DFT results

As measured, GaAs (F-43m) has a volume of 22.59 Å³/atom (diffraction). At the GFN1-xTB (tight binding) level, zinc-blende GaAs in F4̄3m shows a mean atomic volume of 24.1 Å3/atom.
In experiments on unstrained Ag (Fm-3m), the volume is 17.05 Å³/atom (293 K, diffraction). According to DFT (PBEsol), Ag in Fm3̄m (+1.5% biaxial strain parallel to (001)) has a mean atomic volume of 16.8 Å3/atom.
When Rh2MgO4 (Fd-3m) is measured, the volume is 11.08 Å³/atom (diffraction). According to DFT (PBEsol), spinel Rh₂MgO₄ has a mean atomic volume of 11.1 Å3/atom.
In the lab, unstrained LiF (Fm-3m) shows a volume of 8.17 Å³/atom (diffraction). According to PET-OMat-S (machine-learned potential), LiF in Fm-3m (+0.5% biaxial strain in the (111) plane) has a mean atomic volume of 8.4 Å3/atom.
In experiments on ZnCO3 (R-3c) at ambient pressure, the volume is 9.39 Å³/atom (diffraction). At the PET-OMAD-S (machine-learned potential) level, smithsonite (ZnCO3) in R-3c (at 10 GPa) shows a mean atomic volume of 8.7 Å3/atom.
At the GFN1-xTB (tight binding) level, ordered Ge₀.₂₅Si₀.₇₅ in P3m1 (-2% biaxial strain parallel to (0001)) shows a mean atomic volume of 21.9 Å3/atom.
Experimentally, unstrained AlN (P63mc) has a volume of 10.43 Å³/atom (diffraction). According to PBE+D4, wurtzite AlN (+0.5% biaxial strain parallel to (101̄0)) has a mean atomic volume of 10.5 Å3/atom.
At the DFT (PBEsol) level, ordered Cd₀.₅Zn₀.₅S in P4̄m2 (+1.2% biaxial strain parallel to (001)) shows a mean atomic volume of 22.0 Å3/atom.
In experiments on unstrained AuLi3 (Fm-3m), the volume is 15.64 Å³/atom (diffraction). According to SCAN, AuLi₃ in Fm3̄m (+3% strain applied along the [001] axis) has a mean atomic volume of 14.8 Å3/atom.
At the DFT (PBEsol) level, ordered Cs₀.₇₅Rb₀.₂₅H in Pm3̄m shows a mean atomic volume of 29.7 Å3/atom.
As measured, unstrained Pt (Fm-3m) has a volume of 15.09 Å³/atom (diffraction). At the DFT (PBEsol) level, face-centered cubic Pt (-1.2% biaxial strain parallel to (001)) shows a mean atomic volume of 14.9 Å3/atom.
As measured, GaN (P63mc) has a volume of 11.52 Å³/atom (diffraction). At the Tersoff (force field) level, hexagonal GaN shows a mean atomic volume of 11.4 Å3/atom.
At the DFT (PBEsol) level, Al₂InN₃ in I4̄m2 (-4.5% biaxial strain parallel to (001)) shows a mean atomic volume of 11.5 Å3/atom.
In the lab, unstrained ZrN (Fm-3m) shows a volume of 11.99 Å³/atom (diffraction). At the DFT (PBE) level, rock-salt ZrN (-1% biaxial strain parallel to (001)) shows a mean atomic volume of 11.9 Å3/atom.
In the lab, ZrAs (P63/mmc) shows a volume of 20.16 Å³/atom (diffraction). At the r2SCAN meta-GGA level, TiP-type ZrAs shows a mean atomic volume of 20.5 Å3/atom.
In the lab, Ti (P63/mmc) shows a volume of 17.66 Å³/atom (diffraction). At the r2SCAN meta-GGA level, hexagonal close-packed Ti shows a mean atomic volume of 17.3 Å3/atom.